LDA (VWN) predicts that tetragonal ZrSrSb (I4/mmm) has a density of states within about 0.2 eV of the Fermi energy of 0.971 states/eV per atom.

DFT (PBEsol) gives tetragonal Ag₂BaSbSi (I4mm) (lattice fixed to that of BaAg₂GeSi) a density of states within about 0.2 eV of the Fermi energy of 0.286 states/eV per atom.

vdW-DF-C09 gives RuPt (P4/mmm) a density of states within about 0.2 eV of the Fermi energy of 1.363 states/eV per atom and a mean Fermi velocity ⟨v_F⟩ of 4.771 10⁵ m/s.

DFT (PBEsol) gives tetragonal Nb₃Ta₄ (I4/mmm) a density of states within about 0.2 eV of the Fermi energy of 1.444 states/eV per atom.

As measured, unstrained Cu2USi2 (I4/mmm) has an ordered moment of 2 μB (for U, neutron powder diffraction). HSE06 hybrid DFT predicts that tetragonal Cu₂USi₂ (P4/nmm) (+3% (100) biaxial strain) has a density of states within about 0.2 eV of the Fermi energy of 0.218 states/eV per atom, a near-E_F spin polarization of 15.42 % and a largest on-site spin moment of 2.032 μ_B.

DFT-LDA gives rhombohedral SiSb (R3m) a density of states within about 0.2 eV of the Fermi energy of 0.068 states/eV per atom, a Hill-averaged shear modulus G_H of 23.77 GPa, a Young's modulus (Voigt–Reuss–Hill average) of 59.01 GPa, a second-order elastic constant C11 of 105.2 GPa, a second-order elastic constant C12 of 32.59 GPa and a second-order elastic constant C13 of 19.55 GPa.

AM05 gives monoclinic Pt₅Pd₃Cr₂ (Pm) (non-spin-polarized) a density of states within about 0.2 eV of the Fermi energy of 1.193 states/eV per atom.

DFT (PBEsol) predicts that tetragonal Ti₂Ge (I4/mcm) has a density of states within about 0.2 eV of the Fermi energy of 0.525 states/eV per atom, a Hill-averaged shear modulus G_H of 97.79 GPa, a Young's modulus (Voigt–Reuss–Hill average) of 237.8 GPa, a second-order elastic constant C11 of 239.8 GPa, a second-order elastic constant C12 of 90.45 GPa and a second-order elastic constant C13 of 80.30 GPa.

WC predicts that Ga5NAs3Bi (R3m) has a density of states within about 0.2 eV of the Fermi energy of 0.094 states/eV per atom.

HSE06 hybrid DFT gives MnNi2Al (Cmmm) (on the lattice of MnPt2Al) a density of states within about 0.2 eV of the Fermi energy of 0.307 states/eV per atom, a near-E_F spin polarization of -21.31 % and a largest on-site spin moment of 4.291 μ_B.

DFT-LDA predicts that TaW3Ir2 (Cmmm) has a density of states within about 0.2 eV of the Fermi energy of 0.469 states/eV per atom.

rev-vdW-DF2 predicts that monoclinic Sn₂HfS₂Te₂Se₂ (C2/m) (lattice fixed to that of TiSn₂S₂Te₂Se₂) has a density of states within about 0.2 eV of the Fermi energy of 0.330 states/eV per atom.

DFT-LDA predicts that a sheet of WReSeS3 has a density of states within about 0.2 eV of the Fermi energy of 0.509 states/eV per atom.

r2SCAN meta-GGA predicts that orthorhombic Al₂Rh₃Ni₃ (Pmmm) has a density of states within about 0.2 eV of the Fermi energy of 0.632 states/eV per atom, a near-E_F spin polarization of -39.73 % and a largest on-site spin moment of 0.838 μ_B.

WC gives orthorhombic Al₃PtY₄ (Pmm2) a density of states within about 0.2 eV of the Fermi energy of 0.851 states/eV per atom.

DFT-LDA gives rhombohedral CrTi₃HfC₅ (R3m) (-1.5% (0001) biaxial strain) a density of states within about 0.2 eV of the Fermi energy of 0.289 states/eV per atom.

r2SCAN+SOC gives cubic AlPtWRu (F-43m) a density of states within about 0.2 eV of the Fermi energy of 1.032 states/eV per atom.

r2SCAN meta-GGA gives hexagonal Pd₂Si (P6₃/mmc) (external pressure of 5 GPa) a density of states within about 0.2 eV of the Fermi energy of 0.405 states/eV per atom.

r2SCAN meta-GGA predicts that alpha-Ta₂C (-3% (10-10) biaxial strain) has a density of states within about 0.2 eV of the Fermi energy of 0.211 states/eV per atom, a strain energy per atom of 45.18 meV atom⁻¹ and an average in-plane stress (tensile positive) of -17.94 GPa.

DFT (PBEsol) gives tetragonal NiPt₄Fe₄ (I4/mmm) (external pressure of 16 GPa) a density of states within about 0.2 eV of the Fermi energy of 1.053 states/eV per atom, a near-E_F spin polarization of -30.85 % and a largest on-site spin moment of 2.724 μ_B.

DFT-LDA gives Co4Ta2Si3Ge (Amm2) (on the lattice of Co4V2Si3Ge) a density of states within about 0.2 eV of the Fermi energy of 0.564 states/eV per atom.

DFT (PBEsol) gives orthorhombic Al₂AuPd₆ (Fmmm) a density of states within about 0.2 eV of the Fermi energy of 0.398 states/eV per atom, a Hill-averaged shear modulus G_H of 49.99 GPa, a Young's modulus (Voigt–Reuss–Hill average) of 137.5 GPa, a polycrystalline Poisson's ratio ν (Hill average) of 0.375, a v_L (polycrystal) of 4.721 km/s and a polycrystalline transverse sound velocity of 2.108 km/s.

DFT-LDA predicts that Nb5Mn4Ru (P4/mmm) has a density of states within about 0.2 eV of the Fermi energy of 0.522 states/eV per atom.

Experimentally, Ni3Fe (Pm-3m) has a C11 of 246 GPa (298 K) and a C12 of 148 GPa (298 K). r2SCAN meta-GGA predicts that L12 Ni3Fe (Pm-3m) has a density of states within about 0.2 eV of the Fermi energy of 0.608 states/eV per atom, a near-E_F spin polarization of -57.00 %, a Hill-averaged shear modulus G_H of 103.7 GPa, a Young's modulus (Voigt–Reuss–Hill average) of 267.0 GPa, a second-order elastic constant C11 of 294.8 GPa and a second-order elastic constant C12 of 167.3 GPa.